Simulation summary

At the HSE06 level, a two-dimensional structure of Br1 Mn1 O1 shows a theoretical band gap of 0.00 eV.
According to r²SCAN, Cl6 In1 K3 [Fm-3m] (pressure: 1.5 GPa) has a theoretical band gap of 4.64 eV.
According to HSE03, In2 La1 Lu1 O6 [I-42m] (using the LaLuSc2O6 cell parameters) has a theoretical band gap of 3.80 eV.
According to HSE06@PBE, Ga2 In1 P3 [P3m1] (uniaxially strained by -3% along [0001]) has a theoretical band gap of 1.68 eV.
According to LDA, C4 Ge3 Si6 Zr1 [R3m] has a theoretical band gap of 0.00 eV.
At the GW (G0W0 from PBE) level, stishovite (SiO2) [P42/mnm] shows a theoretical band gap of 8.22 eV. Experiment gives it an optical gap of 8.75 eV (single crystal, 290 K, optical absorption threshold).
According to PBE0@PBE, B2 Cl8 Mg1 [P-3m1] (using the MgB2Br8 cell parameters) has a theoretical band gap of 5.02 eV.
According to HSE06, ordered In0.75Ga0.25Bi [P-43m] (using the In3GaSb4 cell parameters) has a theoretical band gap of 0.00 eV.
At the r²SCAN level, wurtzite CdO [P63mc] (+2% biaxial strain in the (11-20) plane) (remark: doubtful: so small a gap may close between the k-points) shows a theoretical band gap of 0.10 eV. In experiments on unstrained CdO (Fm-3m), the band gap is 0.8 eV.
According to HSE06@PBE, Mg2SSe [P-4m2] (+2.4% biaxial strain in the (001) plane) has a theoretical band gap of 3.63 eV.
According to HSE06, La2 Ni1 O6 Sn1 [Fm-3m] (pressure: 10 GPa) has a theoretical band gap of 2.60 eV.
According to PBE, FePd2Pt [Pmmm] has a theoretical band gap of 0.00 eV.
According to PBEsol, K1 O6 Sn2 Y1 [Amm2] (pressure: 7.5 GPa) has a theoretical band gap of 2.06 eV.
At the PBEsol+D3(BJ) level, Cd1 Cl2 [P-3m1] shows a theoretical band gap of 3.35 eV. In the lab, Cd1 Cl2 (R-3m) shows a band gap of 6.4 eV (single crystal, near-normal-incidence reflectance).
According to GW (G0W0 from PBEsol), TiSiC2 [P3m1] has a theoretical band gap of 1.74 eV.
At the PBE+D3(BJ) level, CsCdBr3 [P63/mmc] shows a theoretical band gap of 2.94 eV. As measured, CsCdBr3 (P63/mmc) has an optical gap of 4.1 eV (experimental value quoted from earlier work).